First-principles data

Bi2Zr2O7 (space group Fd-3m) by G0W0 from r²SCAN -> smallest direct quasiparticle gap from G0W0 on top of r2SCAN 4.24 eV, difference between the direct and fundamental band gaps (G0W0 from r2SCAN) 0.00 eV; vs measured: Bi2Zr2O7 (defect fluorite, Fm-3m): band gap 2.27 eV (powder, UV-Vis-NIR diffuse reflectance)
Ti2Zn2In (space group No. 65) by the RPA on formation and cohesion (on r²SCAN's orbitals) (remark: from hcp Ti and fcc In) -> energy of formation from the elements within the RPA -0.21 eV atom⁻¹